{"compound": "Al5B2P2As5", "space_group": "No. 160", "system": "+3% biaxial strain parallel to (0001)", "method": "GFN1-xTB (tight binding)", "volume [Å³/atom]": 19.8}
{"compound": "Li2SnF6", "space_group": "P-31m", "system": "on the lattice of Li2PbF6", "method": "DFT (PBEsol)", "G_VRH [GPa]": 30.47, "Hill-averaged Young's modulus [GPa]": 74.71, "C11 [GPa]": 78.92, "C12 [GPa]": 21.11, "C13 [GPa]": 28.83}
{"compound": "ZrNbZn6", "space_group": "No. 65", "system": "ordered Cmmm structure", "method": "hybrid DFT (HSE06)", "electronic DOS in a window of about ±0.4 eV centered on the Fermi energy [states/eV per atom]": 0.390}
{"compound": "MnRhTe", "space_group": "F-43m", "method": "hybrid DFT (HSE06)", "computed band gap [eV]": 0.00}
{"compound": "Ni2MoTe6", "space_group": "No. 12", "method": "rVV10", "remark": "not the ground state; doubtful: the cells may differ in a second way, such as a distortion that only some of them made, so their differences needn't come from the stated change", "electronic DOS in a window of about ±0.2 eV centered on the Fermi energy [states/eV per atom]": 0.673, "largest local spin magnetic moment μ_spin [Bohr magnetons]": 0.768}
{"compound": "CaSnC2O6", "space_group": "No. 148", "method": "hybrid DFT (HSE06)", "computed direct gap Eg,dir [eV]": 4.818, "harmonic average of the effective mass of holes over crystal directions [m₀]": 2.879}
{"compound": "ErPdBi", "space_group": "No. 216", "method": "MS-B86bl", "electronic DOS in a window of about ±0.2 eV centered on the Fermi energy [states/eV per atom]": 2.657, "average band velocity magnitude at EF [10⁵ m/s]": 0.507, "electron spin polarization in an energy window around EF [%]": -94.21, "largest local spin magnetic moment μ_spin [Bohr magnetons]": 2.718}
{"compound": "SnCd3STe3", "space_group": "No. 156", "method": "N12", "formation energy [eV atom⁻¹]": -0.33}
{"compound": "ScNaSnS4", "space_group": "No. 74", "method": "DFT (PBEsol)", "lowest Γ-point phonon frequency excluding acoustic modes (imaginary reported as negative) [cm^-1]": 53.05}
{"compound": "AgAl4", "space_group": "R-3m", "system": "-1.2% uniaxial strain along [1-100]", "method": "HISS", "computed band gap [eV]": 0.00}
{"compound": "CsKSe", "space_group": "P4/nmm", "system": "on the lattice of CsTlSe", "method": "SCAN", "lowest photon energy hν with α ≥ 10 μm⁻¹ [eV]": 3.606, "589 nm reflectivity [%]": 12.36, "refractive index n (λ = 589 nm)": 2.084, "589 nm extinction coefficient": 0.000, "refractive index n (λ = 193 nm)": 1.274, "193 nm extinction coefficient": 1.081}
{"compound": "Ti3Te", "space_group": "No. 223", "method": "hybrid DFT (HSE06)", "volume [Å³/atom]": 17.2}
{"compound": "KCa2BiO5", "space_group": "No. 71", "method": "TASK", "electron effective mass [m₀]": 0.82}
{"compound": "VGe2", "space_group": "No. 180", "method": "DFT (r2SCAN)", "electronic DOS in a window of about ±0.2 eV centered on the Fermi energy [states/eV per atom]": 0.595}
{"compound": "Li2MgZrSeS3", "space_group": "Pm", "method": "DFT (PBEsol)", "formation energy [eV atom⁻¹]": -1.46}
{"compound": "Ga3Al5P7As", "space_group": "No. 160", "system": "+0.75% biaxial strain parallel to (0001)", "method": "DFT (r2SCAN)", "harmonic average of the effective mass of holes over crystal directions [m₀]": 0.343, "strain energy Es [meV per atom]": 1.363, "average in-plane stress (σxx + σyy)/2 (tensile > 0) [GPa]": 1.462}
{"compound": "Ni2CoAl3", "space_group": "No. 123", "system": "fixed Pt2CoAl3 cell", "method": "DFT (PBEsol)", "compression modulus [GPa]": 93}
{"compound": "CaIn5O8", "space_group": "F-43m", "system": "at 10 GPa", "method": "SevenNet-0 (machine-learned potential)", "volume [Å³/atom]": 13.8}
{"compound": "In2Al3As3P2", "space_group": "Imm2", "method": "DFT (r2SCAN)", "electron effective mass [m₀]": 0.24}
{"compound": "Sc2SnS4", "space_group": "No. 63", "method": "DFT (r2SCAN)", "lattice parameter a [Å]": 3.761, "lattice parameter b [Å]": 12.44, "cell length c [Å]": 12.88, "crystal density [g/cm^3]": 3.713, "mean nearest-neighbour distance [Å]": 2.589}
{"compound": "RhPd5", "space_group": "Cmmm", "method": "PET-OMat-S (machine-learned potential)", "formation energy [eV atom⁻¹]": 0.04}
{"compound": "Mg4PdZn2", "space_group": "No. 166", "method": "DFT (r2SCAN)", "crystal density [g/cm^3]": 4.297, "mean nearest-neighbour distance [Å]": 2.717, "lattice parameter a [Å]": 4.537, "cell length c [Å]": 21.75, "mean distance d_avg of the 11 nearest atoms from the Zn site [Å]": 2.865}
{"compound": "H4MnAs3NS6", "space_group": "No. 146", "system": "(0001) in-plane biaxial strain of +2.25%, no out-of-plane cell relaxation", "method": "BLYP", "net spin moment [μB/atom]": 0.33}
{"compound": "CsRbLa2O4", "space_group": "No. 187", "method": "GW (G0W0@r2SCAN)", "computed direct gap Eg,dir [eV]": 4.456}
{"compound": "K2PdHg2Cl8", "space_group": "No. 12", "system": "+3% biaxial strain parallel to (100)", "method": "GLLB-SC", "computed direct gap Eg,dir [eV]": 3.498}
{"compound": "C6Cl4S4", "space_group": "No. 14", "system": "-1.2% strain applied along the [001] axis", "method": "rVV10", "strain energy Es [meV per atom]": 0.003, "longitudinal stress in uniaxial tension (+) or compression (−) [GPa]": -0.004}
{"compound": "Pt3Ge", "space_group": "No. 140", "system": "at a pressure of 6 GPa", "method": "DFT (PBEsol)", "remark": "doubtful: the average over energy may be far from the value at the Fermi level itself, and can even change the other way", "electronic DOS in a window of about ±0.2 eV centered on the Fermi energy [states/eV per atom]": 0.241}
{"compound": "Nb2ZrGeO8", "space_group": "No. 121", "method": "DFT (r2SCAN)", "electronic DOS in a window of about ±0.4 eV centered on the Fermi energy [states/eV per atom]": 0.485}
{"compound": "Mn2IrCo2PdGa2", "space_group": "No. 115", "method": "DFT-LDA", "electronic DOS in a window of about ±0.2 eV centered on the Fermi energy [states/eV per atom]": 0.455, "electron spin polarization in an energy window around EF [%]": 42.02, "largest local spin magnetic moment μ_spin [Bohr magnetons]": 3.136}
{"compound": "Pb6Zn2TeSSe6", "space_group": "I4mm", "method": "DFT-LDA", "remark": "doubtful: it includes the strain energy of another functional's geometry", "formation energy [eV atom⁻¹]": -0.42}
{"compound": "CaV2O5", "space_group": "No. 59", "method": "DFT (r2SCAN)", "remark": "not the ground state", "lattice parameter a [Å]": 3.577, "lattice parameter b [Å]": 11.30, "cell length c [Å]": 4.961, "crystal density [g/cm^3]": 3.674, "mean nearest-neighbour distance [Å]": 1.846, "lab value": "a = 3.6 Å (X-ray diffraction, on the paper's own axes)"}
{"compound": "FeIr4", "space_group": "C2/m", "system": "-1% biaxial strain in the (001) plane", "method": "DFT (r2SCAN)", "net spin moment [μB/atom]": 0.00}